Simulation summary

Cs2AuTlI6 (No. 123), pressure: 4 GPa
functional: r2SCAN
a: 5.764 Å
c: 11.38 Å
mass density: 6.274 g cm⁻³
mean nearest-neighbour distance: 3.057 Å
smallest first-neighbour distance of gold: 2.735 Å
maximum first-shell Au–neighbour separation r_max: 2.735 Å

β-Eu2SiO4
functional: PBE+U
a: 5.758 Å
cell length b: 7.172 Å
c: 11.10 Å
β angle of the conventional unit cell: 117.6 deg
measured: a = 5.651 Å (X-ray diffraction by Felsche, on the paper's own axes)

Ti2NbTa2C5 (No. 160), under uniaxial strain of -1% in the [1-100] direction
functional: PBEsol
a: 3.086 Å
c: 38.06 Å
mass density: 9.634 g cm⁻³
mean nearest-neighbour distance: 2.179 Å
smallest first-neighbour distance of carbon: 2.153 Å
maximum first-shell C–neighbour separation r_max: 2.218 Å

Ta2O5 (Cmmm), -1% biaxial strain in the (010) plane
functional: LDA
a: 3.783 Å
cell length b: 13.03 Å
c: 3.810 Å
mass density: 7.813 g cm⁻³
mean nearest-neighbour distance: 1.919 Å
smallest first-neighbour distance of tantalum: 1.896 Å
measured: unstrained Ta2O5 (phase not stated): density = 7.93 g/cm³ (298 K)

CuCrP2S6 (No. 5)
functional: rev-vdW-DF2
a: 5.867 Å
cell length b: 10.18 Å
c: 6.599 Å
mass density: 3.261 g cm⁻³
mean nearest-neighbour distance: 2.132 Å
β angle of the conventional unit cell: 107.0 deg

RbZn4As3 (No. 123)
functional: PBE
a: 4.216 Å
c: 10.49 Å
mass density: 5.093 g cm⁻³
mean nearest-neighbour distance: 2.691 Å
smallest first-neighbour distance of zinc: 2.523 Å
maximum first-shell Zn–neighbour separation r_max: 2.671 Å
measured: a = 4.171, c = 10.355 Å (200 K, diffraction)

MnAuSb (No. 129)
functional: LDA
a: 4.576 Å
c: 5.530 Å
mass density: 10.71 g cm⁻³
mean nearest-neighbour distance: 2.628 Å

HfZrTiN3 (No. 156), under uniaxial strain of +2% in the [0001] direction
functional: PBEsol
a: 3.119 Å
c: 7.789 Å
mass density: 9.100 g cm⁻³
mean nearest-neighbour distance: 2.196 Å
smallest first-neighbour distance of zirconium: 2.259 Å
maximum first-shell Zr–neighbour separation r_max: 2.290 Å

PbSiBi2 (No. 160)
functional: PBEsol
a: 4.888 Å
c: 19.60 Å
mass density: 8.022 g cm⁻³
mean nearest-neighbour distance: 2.866 Å

K4Na2Co2O5 (No. 136)
functional: PBE+U
a: 6.432 Å
c: 12.12 Å

SnO (No. 36), pressure: 3 GPa
functional: PBE+D3(BJ)
a: 4.600 Å
cell length b: 4.892 Å
c: 11.45 Å
mass density: 6.949 g cm⁻³
mean nearest-neighbour distance: 2.160 Å
smallest first-neighbour distance of oxygen: 2.159 Å
measured: SnO (Cmc21): a = 5, b = 5.72, c = 11.12 Å (diffraction, on the paper's own axes); SnO (tetragonal, P4/nmm) at ambient pressure: density = 6.446 g/cm³

Cs2AlGaS4 (C2), +2.4% biaxial strain in the (001) plane
functional: r2SCAN
a: 7.699 Å
cell length b: 12.67 Å
c: 5.823 Å
mass density: 3.125 g cm⁻³
mean nearest-neighbour distance: 2.620 Å
smallest first-neighbour distance of aluminum: 2.258 Å

In2AuGaP4 (No. 25), +1.2% equibiaxial strain in (100)
functional: PBEsol
a: 3.992 Å
cell length b: 8.301 Å
c: 5.577 Å
mass density: 5.573 g cm⁻³
mean nearest-neighbour distance: 2.416 Å
smallest first-neighbour distance of gallium: 2.372 Å

LiInSe2 (Pna21), -2% biaxial strain in the (010) plane
functional: PBEsol
a: 7.079 Å
cell length b: 8.616 Å
c: 6.681 Å
mass density: 4.560 g cm⁻³
mean nearest-neighbour distance: 2.522 Å
smallest first-neighbour distance of indium: 2.580 Å
measured: LiInSe2 (Pna21): a = 7.204, b = 8.428, c = 6.805 Å (powder XRD, on the paper's own axes); unstrained LiInSe2 (orthorhombic, Pna21): density = 4.47 g/cm³

Cd5MnS5Se (No. 156), pressure: 0.5 GPa
functional: r2SCAN
a: 4.151 Å
c: 20.25 Å
mass density: 4.704 g cm⁻³
mean nearest-neighbour distance: 2.528 Å
average distance from the Mn site to its 4 nearest neighbors: 2.495 Å

Mn2Bi3Sb3O14 (No. 166)
functional: PBE+U
a: 7.554 Å
c: 17.98 Å

ordered Zr0.5Ti0.5O2 (No. 65), under uniaxial strain of -1.5% in the [001] direction
functional: PBE
a: 6.750 Å
cell length b: 6.805 Å
c: 3.086 Å
mass density: 4.758 g cm⁻³
mean nearest-neighbour distance: 2.004 Å
smallest first-neighbour distance of titanium: 1.985 Å
measured: unstrained Zr0.5Ti0.5O2 (orthorhombic, Pbcn): density = 5.15 g/cm³ (theoretical density from unit cell)

Gd7Ni5In6Ge3 (P-6)
functional: PBE+U
a: 11.29 Å
c: 4.086 Å

ordered Mg0.5Zn0.5O (No. 156), under uniaxial strain of -0.75% in the [11-20] direction
functional: PBE
a: 3.298 Å
c: 15.69 Å
mass density: 4.121 g cm⁻³
mean nearest-neighbour distance: 1.994 Å
smallest first-neighbour distance of magnesium: 1.980 Å
maximum first-shell Mg–neighbour separation r_max: 2.002 Å

ordered Hf0.5Ti0.5O2 (No. 59), pressure: 8 GPa
functional: PBEsol
a: 3.420 Å
cell length b: 3.450 Å
c: 10.02 Å
mass density: 8.157 g cm⁻³
mean nearest-neighbour distance: 1.970 Å
smallest first-neighbour distance of oxygen: 1.933 Å
measured: Hf0.5Ti0.5O2 (Pbcn) at ambient pressure: density = 7.21 g/cm³

PbBi (No. 12), under uniaxial strain of +0.5% in the [100] direction
functional: PBE
a: 16.00 Å
cell length b: 4.742 Å
c: 7.402 Å
mass density: 9.871 g cm⁻³
mean nearest-neighbour distance: 3.194 Å
smallest first-neighbour distance of lead: 3.150 Å

TiO2 (No. 154)
functional: PBE
a: 5.749 Å
c: 6.317 Å
mass density: 2.200 g cm⁻³
mean nearest-neighbour distance: 1.819 Å
measured: TiO2 (rutile, P42/mnm): density = 4.26 g/cm³ (specific gravity)

CoNiSi4 (No. 166)
functional: PBEsol
a: 3.769 Å
c: 37.07 Å
mass density: 5.025 g cm⁻³
mean nearest-neighbour distance: 2.281 Å

Sr2TiSnO6 (No. 225)
functional: PBEsol
a: 7.951 Å
mass density: 5.786 g cm⁻³
mean nearest-neighbour distance: 2.124 Å